First-principles data

According to r²SCAN+rVV10, KIBr2Cl2 [Ima2, no. 46] has a change of the mean refractive index with pressure of 69.18 10⁻³ per GPa, a largest stress-optic coefficient of 97.75 per TPa, a largest acousto-optic figure of merit for longitudinal sound of 508.21 10⁻¹⁵ s³/kg and a largest Brillouin figure n⁷p²/ρv of 2017 10⁻⁹ m² s/kg. According to r²SCAN+rVV10, CrAsS [Pmn21] has a calculated band gap of 0.40 eV. According to r2SCAN, BiCdO2Cl [P2_1/m, no. 11] has a static permittivity of 15.5. According to Boltzmann equation in PET-OMat, on a structure that the potential relaxed and DFT didn't, TbOCl [R-3m, no. 166] (temperature: 300) has a mean lattice thermal conductivity at 300 K by the Boltzmann equation in a learned potential of 11.90 W/(m K), a mean lattice thermal conductivity with one isotope of each element at 300 K by the Boltzmann equation in a learned potential of 11.99 W/(m K), a mean width of the phonons, as a share of their frequency, at 300 K by the Boltzmann equation in a learned potential of 1.5 %, a share of the lattice thermal conductivity that is tunnelling between modes at 300 K by the Boltzmann equation in a learned potential of 1 %, a share of the heat-carrying phonons' scattering that is by four-phonon collisions at 300 K by the Boltzmann equation in a learned potential of 4 % and a free path beyond which half of the heat is carried at 300 K by the Boltzmann equation in a learned potential of 52.0 nm. According to r2SCAN, Rh2S3 [R-3] has a density of 5.77 g/cm³ and a cohesive energy of 4.50 eV/atom. When Rh2S3 (Pbcn) is measured, the cohesive energy is 4.61 eV per atom. When Rh2S3 (orthorhombic, Pbcn) is measured, the density is 6.4 g/cm³. At the r2SCAN level, CaY3Si4C2 [P2/m, no. 10] shows a density of 3.84 g/cm³, an energy above competing phases of 88 meV/atom, a cohesive energy of 5.42 eV/atom and a states at Fermi level of 0.36 per eV per atom. At the PBE level, Nb2BP [P6_3/mmc, no. 194] shows a spin polarisation of the current, negative for the minority spin of 0.0 % and a difference between the highest and the lowest plasma frequency of 1.28 eV. According to r2SCAN, PbBiAuF8 [I-4, no. 82] has a calculated band gap of 2.01 eV. At the HSE06 level, SbF4 [Cm, no. 8] shows a calculated least direct gap of 4.46 eV. At the r2SCAN level, SnNbS2 [P6_3/mmc, no. 194] shows a volume of 21.2 Å³ per atom. As measured, it has a volume of 20.78 Å³/atom (diffraction). According to r²SCAN+U, WO3 [C2, no. 5] has an energy of formation of -2.19 eV per atom. In experiments on WO3 (yellow, P21/c), the formation enthalpy is -840 kJ/mol, or -2.18 eV/atom (298 K). According to a learned potential, at 300 K with vibrations, on a structure that the potential relaxed and DFT didn't, PrRh2Hg2Tl5 [Amm2, no. 38] has a volume at 300 K with vibrations by a learned potential of 22.26 Å³ per atom. According to r2SCAN, LiMg3InAl [P4mm, no. 99] has an energy of formation of -0.07 eV per atom. At the r²SCAN+rVV10 level, Li4IrH4 [I4/m] shows a volume of 8.9 Å³ per atom. At the r2SCAN level, Cs2PbP2 [Ibam, no. 72] shows a volume of 39.4 Å³ per atom. According to r²SCAN+rVV10, InSb2Se4Br [P3m1, no. 156] has a volume of 27.7 Å³ per atom. Measurements on InSb2Se4Br (C2/m) find a volume of 27.35 Å³/atom (293 K, diffraction).